First-principles data

Cs2LiGaBr6 [P4/mmm] by PBE -> energy of formation -1.42 eV/atom
tetragonal Ag2InGaSe4 [#82] by PET-MAD-S 1.6+D3(BJ) (machine-learned potential) -> shear modulus (Hill average) 13.21 GPa, Young's modulus (Hill average) 36.60 GPa, elastic constant C11 66.22 GPa, elastic constant C12 49.03 GPa, elastic constant C13 47.12 GPa, elastic constant C33 60.40 GPa
monoclinic Sc3In2Al3N8 [#8], +0.75% isotropic strain within the (010) plane by PBE -> lattice constant a 9.886 Å, lattice constant b 4.452 Å, lattice constant c 8.939 Å, density 5.279 g/cm³, mean distance to the nearest neighbour 2.101 Å, shortest distance from In to its first shell of neighbours 2.232 Å
tetragonal NiAgCu [#107], under an applied pressure of 3 GPa by LDA -> density of states within about 0.2 eV of the Fermi level 0.635 states/eV per atom, mean Fermi velocity 4.381 10⁵ m/s
L12 Pt3Sn [Pm-3m] by r2SCAN -> lowest optical phonon at the zone centre (negative if imaginary) 86.97 cm⁻¹
hexagonal Y2AlP3 [#187] by RPBE -> computed band gap 0.00 eV
monoclinic InAu7O4 [#12] by revPBE -> mean electron mass 0.73 m_e
rhombohedral KNbO3 by PW91 -> volume 13.3 Å³/atom; vs experimental value: KNbO3 (P4mm): volume 12.98 Å³/atom (diffraction)
monoclinic CdZnGe2O4 [#8] by PBE -> mean electron mass 0.38 m_e
trigonal HfTeSe [#164], +0.75% shear, axes [1-100] and [11-20] by PBE+D3(BJ) -> density of states within about 0.4 eV of the Fermi level 0.236 states/eV per atom, energy relative to the unstrained cell 0.196 meV/atom, shear stress 0.315 GPa
LiNbO3-type MgSiO3 by r2SCAN+rVV10 -> elastic constant C13 123.1 GPa, elastic constant C33 413.1 GPa, elastic constant C44 148.8 GPa, Poisson's ratio (Hill average) 0.237, longitudinal speed of sound in a polycrystal 10.70 km/s, transverse speed of sound in a polycrystal 6.283 km/s; vs experimental value: MgSiO3 (Pbca): Poisson's ratio 0.215 (295 K, Voigt-Reuss-Hill average of measured elastic constants); MgSiO3 (perovskite, Pnma): longitudinal speed of sound 10.88 km/s (298 K), transverse speed of sound 6.49 km/s (298 K, ultrasonic)
tetragonal LiAlI4 [#109] by optB88-vdW (remark: doubtful: it includes the strain energy of another functional's geometry) -> energy relative to the P-4m2 order -158.1 meV/atom
FeNiSbI [P3m1] by PBEsol -> volume 17.8 Å³/atom
Sr3NbRu2O9 [Cmmm], +2% biaxial strain in the (001) plane, other dimensions held by revPBE -> net moment 0.19 μB/atom
tetragonal Cu2NF [#115], under an applied pressure of 10 GPa by r2SCAN -> lattice constant a 2.786 Å, lattice constant c 5.535 Å, density 6.187 g/cm³, mean distance to the nearest neighbour 1.904 Å, shortest distance from F to its first shell of neighbours 2.094 Å, longest distance from F to its first shell of neighbours 2.094 Å
tetragonal LuOI [#129], +2% isotropic strain within the (001) plane by PBE+D3(BJ) -> lattice constant a 3.932 Å, lattice constant c 8.944 Å, density 7.635 g/cm³, mean distance to the nearest neighbour 2.601 Å, shortest distance from I to its first shell of neighbours 3.349 Å, longest distance from I to its first shell of neighbours 4.176 Å; vs experimental value: unstrained LuOI (P4/nmm): a = 3.85 Å
Ti3VO8 [C2/m] by LDA -> largest spin moment on one atom 0.633 μB
TiSnS4, sheet, strained +2% along both in-plane axes by PBE -> electron affinity 6.34 eV
monoclinic GeSi11 [#8], +1.2% isotropic strain within the (001) plane by PBE -> volume 21.1 Å³/atom
trigonal GaB3N2P2 [#156] by r2SCAN+rVV10 -> computed smallest direct gap 0.957 eV
SiO2 [C2/c] by LDA -> volume 14.0 Å³/atom; vs experimental value: volume 17.22 Å³/atom (diffraction)
monoclinic Ta6CAsN4 [#6], [100] axis strained uniaxially by +1% by MACE-MPA-0 (machine-learned potential) -> volume 12.8 Å³/atom
hexagonal Al2SeS [#187] by PBEsol+D3(BJ) -> computed band gap 1.03 eV
SrPbTi2O6 [Pmm2], +3% shear strain between [001] and [100] by PBEsol (remark: without LO-TO splitting) -> top optical phonon 717 cm-1
tetragonal BaSrHf2O6 [#123] by SCAN -> mean electron mass 0.48 m_e
MoSe2, sheet, uniaxially strained in-plane by +2.4%, normal to a shortest lattice vector by TPSS -> electron affinity 3.99 eV
Bi2Al2As3Br3, sheet by optB88-vdW (remark: doubtful) -> ionization energy 5.57 eV
monoclinic ScGaAl2N4 [#8] by PBEsol -> volume 11.6 Å³/atom
monoclinic ZrSnS4 [#10] by HSE06 -> computed smallest direct gap 1.296 eV
trigonal In2GaAs3 [#156], at the lattice parameters of In2GaP3 by PBE -> mean distance to the nearest neighbour 2.486 Å, mean distance from the As site to its 4 nearest neighbours 2.520 Å
trigonal TiMoN2 [#164], ordered P-3m1 structure with 62% unlike-atom pairs by r2SCAN (remark: doubtful: it includes the strain energy of another functional's geometry) -> energy of formation -1.14 eV/atom
cubic Sn [#221] by MACE-MPA-0 (machine-learned potential) -> volume 29.2 Å³/atom; vs experimental value: Sn (I41/amd): volume 27.05 Å³/atom (diffraction)